DFT results

crystal, space group, case, functional, remark, result, experiment
HoAu₂, I4/mmm, -, "MACE-MPA-0 (a learned potential that was trained on PBE), at its own relaxed structure and not DFT's", -, volume 21.1 Å^3/atom, volume = 20.15 Å³/atom (diffraction)
Ni3V2O8, Cmce, -, DFT-r2SCAN, -, energy of cohesion 5.49 eV atom⁻¹, -
DyCuGe, P6₃mc, -, revTPSS, -, volume 18.1 Å^3/atom, -
KAg₂SbS₃, P1̄, -, HSE06+D3, -, calculated band gap 2.51 eV, -
K₃Nb₂AsSe₁₁, Cc, based on the r²SCAN-rVV10 crystal structure, DD-r2SCANH with spin-orbit coupling, -, calculated direct band gap 2.20 eV, -
Li2B4O7, I41cd, -, MS2, -, calculated direct band gap 6.28 eV, optical gap = 7.3 eV (absorption edge)
Li2In2SiS6, Cc, -, LAK, -, lattice parameter along the a axis 12.300 Å; cell parameter along the b axis 7.105 Å; cell length c 12.295 Å; crystallographic angle β 110.28 degrees, "a = 12.074, b = 7.022, c = 12.08 Å (single crystal, 296 K, single-crystal diffraction, on the paper's own axes)"
ScAu2, I4/mmm, -, r2SCAN+rVV10, -, lattice parameter along the a axis 3.522 Å; cell length c 8.729 Å, "a = 3.508, c = 8.725 Å (MoSi2 type)"
T′-neodymium copper oxide, -, -, rev-vdW-DF2, 4f moments left out, local spin moment on Cu 0.05 Bohr magnetons, "ordered moment = 0.46 μB (for Cu, neutron scattering)"
AlI3, P21/c, -, r2SCAN+rVV10, -, lattice parameter along the a axis 9.568 Å; cell parameter along the b axis 6.048 Å; cell length c 11.899 Å; crystallographic angle β 107.98 degrees, -
CdI2-type tin(IV) selenide, -, -, BEEF-vdW, -, formation energy from the elements -0.33 eV atom⁻¹, "formation enthalpy = -124.7 kJ/mol, or -0.4308 eV/atom (298 K)"
zircon-type LuPO4, I41/amd, -, DFT-r2SCAN, -, formation energy from the elements -3.26 eV atom⁻¹, "formation enthalpy = -1956 kJ/mol (powder, 298.15 K, oxide-melt solution calorimetry)"
Bi₄GeTe₇, P3̄m1, -, DFT-r2SCAN, -, calculated direct band gap 0.96 eV, "band gap = 0.21 eV (powder, temperature dependence of resistivity in the intrinsic region)"
Pt₂B, P6₃/mmc, -, SCAN, -, lattice parameter along the a axis 2.910 Å; cell length c 10.262 Å, -
Tl₂TeBr₆, P4/mnc, -, PBE+D3, D3 may have made this false, formation energy from the elements -0.65 eV atom⁻¹, -
NaInTe2, I4/mcm, -, RPBE, -, formation energy from the elements -0.58 eV atom⁻¹, -
NaInO₂ (sodium indate), R3̄m, -, r2SCANh, -, volume 12.2 Å^3/atom, -
L21 Ru₂VGe, -, -, HSEsol, -, lattice parameter along the a axis 5.925 Å, -
rocksalt barium monoselenide, Fm3̄m, -, rVV10, -, elastic modulus C33 90.4 GPa; elastic modulus C44 15.1 GPa; elastic modulus C66 15.1 GPa, -
Ce2O3, P-3m1, -, r2SCAN0, -, local spin moment on Ce 0.93 Bohr magnetons, -
NdScO3, Pnma, -, LAK, -, lattice parameter along the a axis 5.838 Å; cell parameter along the b axis 8.092 Å; cell length c 5.622 Å, "a = 5.776, b = 8.003, c = 5.576 Å (orthorhombic perovskite, Pnma setting, powder X-ray diffraction, on the paper's own axes)"
β-strontium carbodiimide, -, -, PBE0, -, calculated band gap 5.09 eV, -
hexagonal lithium iodate, -, -, HSE06+D3, -, formation energy from the elements -0.96 eV atom⁻¹, formation enthalpy = -120.31 kcal/mol (298 K)
Ag2WO4, Pnn2, -, DFT-HSE06, the highest of several in any direction, wavenumber of the LO mode at the zone centre 927 cm^-1, -
niter (nitrate of potash), -, -, r2SCAN+rVV10, -, energy of cohesion 3.96 eV atom⁻¹, "cohesive energy = 1804.1 kJ/mol, or 3.7396 eV per atom (enthalpy of atomisation at 298.15 K)"
CsCl-type thallous iodide, Pm3̄m, -, DFT-r2SCAN, -, volume 38.2 Å^3/atom, volume = 36.99 Å³/atom (diffraction)
cotunnite-type strontium dihydride, Pnma, -, r2SCANh, -, formation energy from the elements -0.67 eV atom⁻¹, "formation enthalpy = -177 kJ/mol (α, PbCl2 type, 298 K)"
Hg₃AsS₄Cl, P6₃mc, -, RPBE, it relaxed far from the starting structure, volume 35.7 Å^3/atom, -
Ca₁₂Al₁₄O₃₃ (dodecacalcium hepta-aluminate), I4̄, -, r2SCAN+D4, without LO-TO splitting, highest phonon wavenumber at q = 0 (without LO–TO splitting) 939 cm^-1, -
monazite-type cerium orthophosphate, -, -, vdW-DF-cx, -, local spin moment on Ce 0.94 Bohr magnetons, -
spinel cadmium selenochromite, -, -, BEEF-vdW, -, local spin moment on Cr 2.97 Bohr magnetons, -
scheelite lithium yttrium fluoride, -, r²SCAN-relaxed geometry, HSE06 with spin-orbit coupling, -, calculated band gap 10.33 eV, band gap = 10.5 eV